Calculated properties

- YFe₃ [R3̄m]: DFT (r2SCAN) heat of formation 0.01 eV atom⁻¹
- VNi4Zn [C2/m]: DFT (r2SCAN) heat of formation -0.14 eV atom⁻¹
- CuInS2 [R3m]: DFT (r2SCAN) heat of formation -0.57 eV atom⁻¹; vs measured: CuInS2 (I-42d): formation enthalpy = -222 kJ/mol (give or take 0.034, from 902 to 1,110 K, by Knudsen-cell mass spectrometry)
- Rb2GdP2S7 [C2]: r2SCAN+rVV10 heat of formation -1.21 eV atom⁻¹
- MgAl₂O₄ [R3m]: DFT (r2SCAN) heat of formation -3.23 eV atom⁻¹; vs measured: MgAl2O4 (spinel, Fd-3m): formation enthalpy = -2288 kJ/mol (298 K)
- Ba₂TiVS₆ [C2/m]: DFT (r2SCAN) heat of formation -1.76 eV atom⁻¹
- CaGe₅Br₁₂ [C2/m]: r2SCAN+rVV10 heat of formation -0.84 eV atom⁻¹
- LaMoO₄Cl [C2/m]: DFT (r2SCAN) heat of formation -2.76 eV atom⁻¹
- ScRh₃Ga₂ [Cmmm]: DFT (r2SCAN) heat of formation -0.91 eV atom⁻¹
- ScNi6Si6 [P6/mmm]: DFT (r2SCAN) heat of formation -0.55 eV atom⁻¹
- FeNi₁₄Rh [Amm2]: DFT (r2SCAN) heat of formation 0.00 eV atom⁻¹
- CuMnWO₆ [P4₂nm]: r2SCAN+U heat of formation -1.71 eV atom⁻¹